Calculated properties

According to DFT (PBEsol), PrPt in Pnma has an a-axis lattice constant of 7.309 Å, a length of lattice vector b of 4.567 Å and a c of 5.685 Å.
At the PBE0 level, SmPd2Al3 in P6/mmm shows an a-axis lattice constant of 5.427 Å and a c of 4.190 Å. When it is measured, a = 5.413, c = 4.2 Å (diffraction).
At the r2SCAN-L level, Cs2Hg3I8 in Cm shows an a-axis lattice constant of 7.478 Å, a length of lattice vector b of 22.326 Å, a c of 7.888 Å and a lattice angle β of 109.17 °.
According to rVV10, nickel orthotellurate in R3 has an a-axis lattice constant of 5.180 Å and a c of 13.962 Å. Experimentally, it has a = 5.106, c = 13.762 Å (295 K, X-ray powder diffraction).
At the HSE06 hybrid DFT level, cubic silicon nitride shows an a-axis lattice constant of 7.707 Å. Measurements on Si3N4 (Fd-3m) find a = 7.735 Å (cubic spinel (c-Si3N4), 300 K, synchrotron x-ray powder diffraction).
At the rVV10 level, antimony tetroxide in Pna21 shows an a-axis lattice constant of 5.574 Å, a length of lattice vector b of 4.916 Å and a c of 11.977 Å. In experiments on it, a = 5.444, b = 4.809, c = 11.769 Å (cervantite (orthorhombic), 300 K, powder XRD full-profile refinement, on the paper's own axes).
At the optB88-vdW level, defect chalcopyrite zinc thiogallate in I-4 shows an a-axis lattice constant of 5.324 Å and a c of 10.457 Å. Experiment gives it a = 5.274, c = 10.44 Å (defect chalcopyrite, 298 K, structure uncertain).
According to revPBE+D3, sulvanite Cu3VS4 in P-43m has an a-axis lattice constant of 5.249 Å. Experiment gives it a = 5.391 Å (X-ray diffraction).
At the DFT (PBE) level, epsilon-Cu3Sn in Cmcm shows an a-axis lattice constant of 5.538 Å, a length of lattice vector b of 48.610 Å and a c of 4.339 Å. As measured, it has a = 5.52, b = 47.79, c = 4.333 Å (293 K, diffraction, on the paper's own axes).
At the HSE06 hybrid DFT level, α-cadmium sulfate in Pmn21 shows an a-axis lattice constant of 6.516 Å, a length of lattice vector b of 4.808 Å and a c of 4.836 Å. When it is measured, a = 6.558, b = 4.698, c = 4.719 Å (diffraction, on the paper's own axes).
At the DFT (PBE) level, Ce3Ga3Ge2O10S3 in P-62c shows an a-axis lattice constant of 10.224 Å and a c of 7.437 Å.
According to B3LYP, rock-salt SmTe in Fm-3m (4f electrons in the valence) has an a-axis lattice constant of 6.758 Å. Measurements on it find a = 6.595 Å (NaCl type).
According to r2SCAN0, α-BeCl2 in Ibam has an a-axis lattice constant of 5.414 Å, a length of lattice vector b of 10.083 Å and a c of 5.215 Å. Experiment gives it a = 5.285, b = 9.807, c = 5.227 Å (diffraction, on the paper's own axes).
At the DFT (PBE) level, willemite-type zinc germanate shows an a-axis lattice constant of 14.454 Å. In experiments on it, a = 14.22, c = 9.48 Å.
At the DFT (PBEsol) level, γ-CsPbI3 in Pnma shows an a-axis lattice constant of 8.962 Å, a length of lattice vector b of 12.372 Å and a c of 8.364 Å. When CsPbI3 (Pnma) is measured, a = 10.45, b = 4.796, c = 17.76 Å (295 K, diffraction, on the paper's own axes).
According to r2SCAN+D4, CeCoIn5 in P4/mmm has an a-axis lattice constant of 4.615 Å and a c of 7.469 Å. Measurements on it find a = 4.62, c = 7.56 Å (powder X-ray diffraction).
At the RPBE level, Mn3B4 in Immm shows an a-axis lattice constant of 2.968 Å, a length of lattice vector b of 3.013 Å and a c of 12.752 Å. As measured, Mn3B4 (Immm) has a = 2.96, b = 3.032, c = 12.86 Å (diffraction, on the paper's own axes).
According to SCAN, tetradymite-type Sb2Te2Se has an a-axis lattice constant of 4.212 Å and a c of 30.779 Å. When Sb2Te2Se (R-3m) is measured, a = 4.178, c = 29.896 Å (rhombohedral tetradymite, 300 K, hexagonal setting, powder XRD).
According to rVV10, Ni3Sn-type lanthanum trialuminide has an a-axis lattice constant of 6.725 Å and a c of 4.598 Å. When LaAl3 (P63/mmc) is measured, a = 6.662, c = 4.609 Å (hexagonal, Mg3Cd type).
At the PBE+D3 level, hcp gadolinium in P63/mmc shows an a-axis lattice constant of 3.540 Å and a c of 5.666 Å. In the lab, Gd (P63/mmc) shows a = 3.64 Å (hexagonal).
At the BLYP level, Li2EuGeS4 in I-42m shows an a-axis lattice constant of 6.593 Å and a c of 8.147 Å. When it is measured, a = 6.545, c = 7.696 Å (tetragonal, 173 K).
According to r2SCAN0, RbBO2 in R-3c has an a-axis lattice constant of 13.118 Å and a c of 7.707 Å. As measured, RbBO2 (R-3c) has a = 13.21, c = 7.78 Å.
According to BEEF-vdW, α-strontium phosphate has an a-axis lattice constant of 5.475 Å and a c of 20.093 Å. In the lab, it shows a = 5.378, c = 19.754 Å (diffraction).
At the r2SCANh level, Cd4As2I3 in Pa-3 shows an a-axis lattice constant of 13.121 Å. When it is measured, a = 12.993 Å (single crystal, X-ray diffraction).